Compound	Symmetry	System	experiment	Method	Remark	Result
Pt2PbSi2	#194	-	-	r2SCAN+SOC	-	volume 18.5 Å³ per atom
SrCuGe	#194	-	-	vdW-DF-C09	-	formation energy -0.45 eV per atom
Be4CdTe5	#119	-	-	HSE06 hybrid DFT	-	theoretical smallest direct gap 2.529 eV; hole mass (harmonic mean over directions) 0.337 m_e; median energy of the optical transitions 5.805 eV
CsPo	#55	(001)-plane biaxial strain: +1%	-	TASK	-	theoretical smallest direct gap 1.578 eV
Ga3In3P2Sb4	#8	-	-	GGA-PBEsol	-	formation energy -0.10 eV per atom
C4H5N3O5	#2	(001)-plane biaxial strain: +0.75%	-	rVV10	-	energy relative to the unstrained cell 0.121 meV/atom; mean in-plane stress, positive in tension 0.277 GPa
TiZr8	#191	-	-	r2SCAN meta-GGA	-	density of states within about 0.2 eV of the Fermi level 0.918 states/eV per atom
Fe4RhPd3	#123	-	-	HSE06 hybrid DFT	doubtful: it includes the strain energy of another functional's geometry	formation energy -0.37 eV per atom
ordered Hf0.75Zr0.25O2	#9	-	-	r2SCAN meta-GGA	-	hole mass (harmonic mean over directions) 1.085 m_e; energy relative to the Pm order -0.084 meV/atom
ZrFeGa5	#123	-	-	SOGGA	-	volume 15.5 Å³ per atom
ZrPtNi3Pd	#9	-	-	r2SCAN meta-GGA	-	density 11.61 g/cm³; mean distance to the nearest neighbour 2.507 Å; lattice constant a 8.399 Å; lattice constant b 4.923 Å; lattice constant c 8.361 Å; β of the conventional cell 109.7 °
Fe2Co3Cu3	#115	ε_[110] = +2%, uniaxial	-	GGA-PBEsol	-	density of states within about 0.2 eV of the Fermi level 0.698 states/eV per atom; spin polarisation near the Fermi level -52.40 %; largest spin moment on one atom 2.657 μB; energy relative to the unstrained cell 2.653 meV/atom; uniaxial stress, positive in tension 3.760 GPa
BaSbAs	#11	-	-	TPSS	doubtful	density of states within about 0.2 eV of the Fermi level 0.318 states/eV per atom
Cs2Ag2HfSe4	#21	-	-	r2SCAN+rVV10	doubtful: it includes the strain energy of another functional's geometry	formation energy -1.16 eV per atom
ordered Mg0.25Cd0.75Se0.25Te0.75	#156	(0001)-plane biaxial strain: -1.2%	-	PET-OMat-S (machine-learned potential)	-	volume 33.7 Å³ per atom
Eu6Pt2Au	P-31m	-	-	PET-OMat-S (machine-learned potential)	-	bulk modulus 30 GPa
quaternary Heusler CrFeCoGe	#216	(001)-plane biaxial strain: +0.8%	-	GGA-PBEsol	-	density 8.854 g/cm³; mean distance to the nearest neighbour 2.443 Å; shortest distance from Co to its first shell of neighbours 2.443 Å; longest distance from Co to its first shell of neighbours 2.443 Å; strain normal to the (001) plane -1.312 %
Fe2Co4Pd	#160	-	-	EAM (force field)	without LO-TO splitting	highest zone-center phonon 294 cm⁻¹
Nb2MoAu2	#139	-	-	GGA-PBEsol	-	volume 16.7 Å³ per atom
Ba7GaBi2O2	#139	-	-	MACE-MPA-0 (machine-learned potential)	-	shear modulus (Hill average) 15.58 GPa; Young's modulus (Hill average) 39.94 GPa; elastic constant C11 55.61 GPa; elastic constant C12 19.19 GPa; elastic constant C13 18.80 GPa; elastic constant C33 49.87 GPa
ordered Hf0.5Zr0.5S0.25Se1.75	#156	-	-	PBEsol0	-	theoretical band gap 1.63 eV
Pt3PdCo4	P4mm	-	-	DFT-LDA	-	lowest optical phonon at the zone centre (negative if imaginary) 62.51 cm⁻¹
Pb3SnS4	#15	-	-	r2SCAN meta-GGA	-	volume 26.2 Å³ per atom
BaSrNi6	R-3m	at 6 GPa	-	r2SCAN meta-GGA	-	density of states within about 0.2 eV of the Fermi level 0.793 states/eV per atom
ordered Ta0.5Nb0.5Pt7	#2	-	-	r2SCAN meta-GGA	-	formation energy -0.43 eV per atom
C10H8FNO2S	P-1	-	-	HSE06+D3	-	theoretical band gap 5.17 eV
NbTi2Si3C6	#156	-	-	r2SCAN meta-GGA	-	lattice constant a 3.202 Å; lattice constant c 16.13 Å; density 4.000 g/cm³; mean distance to the nearest neighbour 1.938 Å
Ni3Fe	#59	(001)-plane biaxial strain: -1%	unstrained Ni3Fe (Pm-3m): volume = 11.14 Å³/atom (diffraction)	GGA-PBEsol	-	volume 10.5 Å³ per atom
B6P3AsSb2	#156	-	-	GGA-PBEsol	doubtful: the gap is so narrow that the bands may be crossed or inverted	theoretical smallest direct gap 1.227 eV
Ga3PAsSb	P3m1	-	-	PET-OMAD-S+D3(BJ) (machine-learned potential)	-	volume 22.9 Å³ per atom
CuAlF4	P-43m	at 2 GPa	-	B3LYP	-	theoretical smallest direct gap 2.665 eV
In7Te	#225	ε_[111] = -1.6%, uniaxial	-	r2SCAN+SOC	doubtful: the k-mesh, or the interpolation on it, may be too coarse	density of states within about 0.2 eV of the Fermi level 0.360 states/eV per atom